Crystal; Space group; System; Theory; Remark; Result; lab value
ordered CdS₀.₂₅Se₀.₇₅; #31; at a pressure of 6 GPa; DFT-HSE06; -; "unit-cell parameter a 8.338 Å; lattice constant b 7.218 Å; c-axis length 6.804 Å; density 5.829 g cm⁻³; nearest-neighbor distance averaged over all atoms 2.513 Å; shortest Cd–neighbor distance in the first coordination shell 2.475 Å"; -
barium indate; #123; -; DFT (LDA); doubtful: the gap is so narrow that the bands may be inverted; hole effective mass (harmonic mean over directions) 0.725 m_e; -
Zr2MoAu; Fm-3m; on the lattice of Ti2MoAu; DFT-r2SCAN; without LO-TO splitting; ω_max(Γ) 242 cm^-1; -
In₃O₈ScSr₂; #8; -; DFT-r2SCAN; -; "largest normal-mode wavenumber at the simulation cell's Brillouin-zone center 641.7 cm^-1; excess enthalpy over a mechanical mixture of Cmcm SrSc₂O₄ and Cmcm SrIn₂O₄ 8.464 meV/atom"; -
Ge₃In₂S₆; #160; -; rVV10; -; bulk modulus K 40 GPa; -
CuLaSr₂; #99; -; r2SCAN+SOC; doubtful; average Fermi velocity 2.320 10⁵ m/s; -
ZrTa3Si4Te4; I4mm; -1.2% biaxial strain in the (001) plane; r2SCAN+D3(BJ)-ATM+SOC; -; calculated band-gap energy 0.00 eV; -
Cu₃In₃Se₈Si; #81; -; evGW@r2SCAN; -; calculated direct band gap 1.050 eV; -
ordered Sn₀.₂₅Ge₀.₇₅S; #6; +1.2% biaxial strain parallel to (001); DFT-HSE06; -; calculated direct band gap 1.960 eV; Sn0.25Ge0.75S (Pnma): smallest direct gap 1.43 eV (nanostructure, diffuse reflectance)
ordered CdS₀.₄Se₀.₆; #160; -1% biaxial strain parallel to (0001); DFT-PBEsol; -; volume 26.4 Å^3/atom; -
Cl₄FeLi; #82; -; PBEsol+SOC; -; "largest atomic spin magnetic moment 3.740 μ_B; magnitude of the largest atomic orbital magnetic moment 0.030 μ_B"; -
Zr3NbGa2N2; P3m1; -; DFT-HSE06; -; calculated band-gap energy 0.00 eV; -
InHCl; I4/mmm; at 4 GPa; G0W0+BSE; -; "electron–hole binding energy of the lowest direct excitonic state 0.443 eV; refractive index n at 589 nm with electron-hole interaction 2.513"; -
S₄SnThTl₂; #10; -; PET-MAD-S 1.6 (machine-learned potential); without LO-TO splitting; ω_max(Γ) 293 cm^-1; -
rhombohedral lanthanum ferrite; -; uniaxially strained by -2% along [0001]; DFT-PBEsol; doubtful; volume 11.1 Å^3/atom; unstrained LaFeO3 (Pnma): volume 12.11 Å³/atom (diffraction)
Rh₂Ta; #65; +1.6% biaxial strain parallel to (001); PET-OMAD-S (machine-learned potential); -; volume 14.9 Å^3/atom; -
Cd₂Cs₂SSe₂; #12; -; DFT-PBEsol; -; εs 11.8; -
rock-salt barium oxide; -; applied [001]–[110] shear of +1.5%; DFT-HSE06; -; calculated band-gap energy 3.33 eV; unstrained BaO (Fm-3m): band gap 4.2 eV (single crystal)
KGaGeSeS3; P1; -; DFT (LDA); -; calculated band-gap energy 2.36 eV; -
BGaInP₃; #156; -; DFT-r2SCAN; -; ΔHf -0.11 eV per atom; -
C₄GePb₅; #119; (001) plane strained biaxially by +1%, remaining dimensions unchanged; DFT-PBEsol; -; lowest q = 0 optical phonon frequency ν_opt (minus sign if imaginary) 29.57 cm^-1; -
palladium dioxide; #164; -; HSE06+D3; -; volume 11.5 Å^3/atom; -
MgZr₂; #139; -; DFT-r2SCAN; without LO-TO splitting; ω_max(Γ) 218 cm^-1; -
NiPZn; #139; -; DFT-r2SCAN; -; ΔHf -0.35 eV per atom; -